First-principles data

[DFT-HSE06] AgCuCs6O2 (space group P-6m2), -0.5% equibiaxial strain in (0001) (remark: doubtful: the differences between the cells may be largely numerical noise or rounding): computed smallest direct gap = 2.319 eV
[DFT (LDA)] InGa3O6 (space group R3): computed smallest direct gap = 2.527 eV [measured: In0.5Ga1.5O3 (alloy, monoclinic beta-Ga2O3 type (dominant), C2/m): band gap 4.55 eV (film)]
[DFT-r2SCAN] hexagonal ZnS: computed smallest direct gap = 2.821 eV [measured: band gap 3.91 eV (2H, 2 K, gap at Gamma)]
[DFT-r2SCAN] YInAl2N4 (space group Pmmm): computed smallest direct gap = 1.830 eV
[LDA+SOC] Ge2SbAsTe5 (space group P3m1), +1.5% biaxial strain in (0001), no Poisson relaxation (remark: doubtful: the gap is so narrow that the bands may be crossed or inverted): computed smallest direct gap = 0.051 eV
[DFT-PBEsol] ordered Ga0.75Al0.25P0.75As0.25 (space group R3m), -4.5% equibiaxial strain in (11-20): computed smallest direct gap = 0.890 eV
[mBJ] In4Y3N7 (space group C2/m): computed smallest direct gap = 2.307 eV
[HSE06@PBE] ZnSiO3 (space group C2/m): computed smallest direct gap = 4.552 eV